{"formula": "Cd2HgF6", "sg": "P-3m1", "case": "+3% biaxial strain in the (0001) plane, other dimensions held", "xc": "HSE06@PBE", "calculated band gap [eV]": 3.88}
{"formula": "TiNiGe2", "sg": "Pmn21", "case": "-1.5% biaxial strain in the (001) plane", "xc": "PBEsol", "density of states within about 0.2 eV of the Fermi level [states/eV per atom]": 0.412, "energy relative to the unstrained cell [meV/atom]": 5.516, "mean in-plane stress, positive in tension [GPa]": -4.159}
{"formula": "scandium niobate", "sg": "P4̄m2, #115", "case": "at 6 gigapascals", "xc": "SevenNet-0 (machine-learned potential)", "volume [Å³/atom]": 10.4}
{"formula": "Pb₃HgTe₄", "sg": "R3̄m, #166", "xc": "PET-OMat-S (machine-learned potential)", "remark": "without LO-TO splitting", "top optical phonon [cm-1]": 110}
{"formula": "HfCrO5", "sg": "C2", "case": "at 8 GPa", "xc": "PBEsol", "remark": "doubtful", "lattice constant a [Å]": 12.31, "lattice constant b [Å]": 4.613, "lattice constant c [Å]": 5.395, "density [g/cm³]": 6.903, "mean distance to the nearest neighbour [Å]": 1.778, "mean distance from the Cr site to its 6 nearest neighbours [Å]": 1.853}
{"formula": "chromium germanium telluride", "sg": "R3̄, #148", "case": "keeping the CrSiTe₃ lattice", "xc": "rev-vdW-DF2", "net moment [μB/atom]": 0.60, "lab value": "CrGeTe3 (R-3): net moment = 0.6 μB/atom (roughly, at 2 K, by SQUID magnetometry, on a single crystal)"}
{"formula": "HfTiN₂", "sg": "P4/nmm, #129", "case": "keeping the HfScN₂ lattice", "xc": "PBE", "remark": "without LO-TO splitting", "top optical phonon [cm-1]": 555}
{"formula": "Mn₂SeTe", "sg": "P2/m, #10", "case": "-1.5% [001] uniaxial strain", "xc": "r2SCAN", "volume [Å³/atom]": 22.3}
{"formula": "RuIr", "sg": "P-6m2", "xc": "CHGNet 0.3.0 (machine-learned potential)", "remark": "without LO-TO splitting", "top optical phonon [cm-1]": 148}
{"formula": "GeSi₂", "sg": "I4̄m2, #119", "case": "+1% (001) biaxial strain, out-of-plane dimension fixed", "xc": "Tersoff (force field)", "remark": "without LO-TO splitting", "top optical phonon [cm-1]": 500}
{"formula": "PbGeCl₂I₂", "sg": "R3̄m, #166", "xc": "optB88-vdW", "hole mass (harmonic mean over directions) [m_e]": 1.593}
{"formula": "TaW₂N₃", "sg": "P6̄2c, #190", "xc": "PBE", "lattice constant a [Å]": 5.023, "lattice constant c [Å]": 5.773, "density [g/cm³]": 15.55, "mean distance to the nearest neighbour [Å]": 2.210, "shortest distance from Ta to its first shell of neighbours [Å]": 2.212, "longest distance from Ta to its first shell of neighbours [Å]": 2.212}